Calculated properties

When CoPd3 (P4/mmm) (-2% biaxial strain in the (001) plane) is calculated with HSE06, the volume per atom is 14.3 Å^3/atom.

When monoclinic WP₂ ((100) plane strained biaxially by +3%) is calculated with HSE06, the average DOS within approximately ±0.2 eV of the Fermi level is 0.154 states/eV per atom, the ΔE vs. the undeformed cell is 32.21 meV per atom and the average in-plane stress (tensile positive) is 11.42 GPa.

When ZrMoSi (Pnma) is calculated with PBEsol, the K0 is 191 GPa.

We ran r2SCAN on ordered Mg₀.₄Hg₀.₂Zn₀.₄Te (R3m, #160) (remark: without LO-TO splitting) and found that its highest Γ-point phonon frequency is 284 cm⁻¹.

We ran r²SCAN0 on Na₂RbH₃ (Immm, #71) (-0.75% axial strain in the [001] direction) and found that its theoretical Eg^dir is 5.158 eV, its ΔE vs. the undeformed cell is 0.104 meV per atom and its uniaxial stress (+ tensile, − compressive) is -0.247 GPa.

We ran MACE-MPA-0 (machine-learned potential) on Pd₅Hf (Cmmm, #65) (remark: without LO-TO splitting) and found that its highest Γ-point phonon frequency is 187 cm⁻¹.

We ran N12 on KB₂NbO₆ (R3̄, #148) and found that its volume per atom is 12.6 Å^3/atom.

When hexagonal diamond Si (+1% axial strain in the [0001] direction) is calculated with PET-MAD-S 1.6 (machine-learned potential), the ΔE vs. the undeformed cell is 1.219 meV per atom and the uniaxial stress (+ tensile, − compressive) is 1.890 GPa.

We ran r²SCAN+SOC on HfZrRh6 (P4/mmm) (on the lattice of HfNbRh6) and found that its average DOS within approximately ±0.2 eV of the Fermi level is 0.762 states/eV per atom.

When RhRu₂ (R32, #155) is calculated with PBEsol, the ab-plane electron-phonon resistivity at 300 K is 10.73 μΩ cm, the phonon-induced electrical resistivity in the c direction at 300 K is 8.940 μΩ cm, the electron-phonon mass enhancement parameter λ is 0.367 and the electron MFP at 300 K is 7.928 nm.

When ordered In₀.₇₅Ga₀.₂₅ (Pm3̄m, #221) is calculated with optPBE-vdW, the frequency of the lowest Γ-point optical mode (negative values denote imaginary frequencies) is 43.31 cm⁻¹.

We ran HSE06 on KNa2PO3S (Cm) (-1% biaxial strain in the (001) plane) and found that its theoretical energy gap is 5.48 eV.

When AlPt (Pm3̄m, #221) (in the PtCu lattice) is calculated with BEEF-vdW, the average DOS within approximately ±0.2 eV of the Fermi level is 0.321 states/eV per atom and the average Fermi velocity is 10.40 10⁵ m/s.

When delafossite AlCuO₂ (R3̄m, #166) ((101̄0) plane strained biaxially by +0.5%) is calculated with PBEsol, the volume per atom is 10.0 Å^3/atom. In the lab, unstrained AlCuO2 (R-3m) shows a volume of 10.04 Å³/atom (diffraction).

When Ca2ZrTiO6 (C2/m) is calculated with PBEsol (remark: doubtful: two programs disagree under PBEsol), the ε(0) is 100.2.

We ran DD-RSH-CAM on Rb2Sc2F4Br3Cl (I4mm) (-3% biaxial strain in the (001) plane) and found that its theoretical energy gap is 7.75 eV.

We ran PET-MAD-S 1.6 (machine-learned potential) on Al₅Cu₃ (Pmm2, #25) and found that its volume per atom is 13.9 Å^3/atom.

We ran PET-OMAD-S+D3(BJ) (machine-learned potential) on γ-InSe (R3m, #160) (+4.5% shear, axes [11̄00] and [0001]) and found that its frequency of the lowest Γ-point optical mode (negative values denote imaginary frequencies) is 37.18 cm⁻¹.

When Ga₂BaPo₄ (I422, #97) is calculated with r2SCAN, the ΔHf is -0.72 eV atom⁻¹.

When InAgTe₂ (I4̄2d, #122) (under 1 GPa pressure) is calculated with HSE06, the theoretical Eg^dir is 1.036 eV. In experiments on InAgTe2 (I-42d) at ambient pressure, the smallest direct gap is 1.12 eV (300 K, absorption).

When Ta₃HfC₄ (Cmmm, #65) is calculated with r2SCAN, the lattice parameter along the a axis is 6.369 angstrom, the lattice parameter b is 9.006 angstrom, the lattice parameter c is 3.179 angstrom, the density ρ is 14.01 g/cc and the mean nearest-neighbour (NN) spacing is 2.238 angstrom.

We ran RPA@r²SCAN on HfBaLi₂O₄ (I4̄2m, #121) and found that its ΔHf is -2.90 eV atom⁻¹.

When V2Ru2CoPt3 (Fmmm) is calculated with SevenNet-l3i5 (machine-learned potential), the K0 is 252 GPa.

When RuMo (Pm3̄m, #221) is calculated with revTPSS, the total magnetic moment per atom is 0.36 μB/atom.